DFT results

We ran DFT (PBEsol) on Al4GeNi15 [P4/mmm] and found that its largest spin moment on one atom is 0.243 μB.
We ran AM05 on calcite-type BO3V [R-3c] (magnetic moments reversed on every other (0001) plane) and found that its largest spin moment on one atom is 1.799 μB.
We ran vdW-DF2 on Hf2NbO8Ti [Cmm2] (+4.5% shear, axes [001] and [100]) and found that its largest spin moment on one atom is 0.440 μB.
We ran DFT-LDA on FeMo2O8Rb [P-3m1] (uniaxial strain ε = -1.5% along [1-100]) and found that its largest spin moment on one atom is 0.884 μB, its energy relative to the unstrained cell is 1.065 meV/atom and its uniaxial stress, positive in tension is -1.529 GPa. In the lab, unstrained FeMo2O8Rb (P-3) shows an ordered moment of 3.9 μB (for Fe, 2 K, neutron diffraction).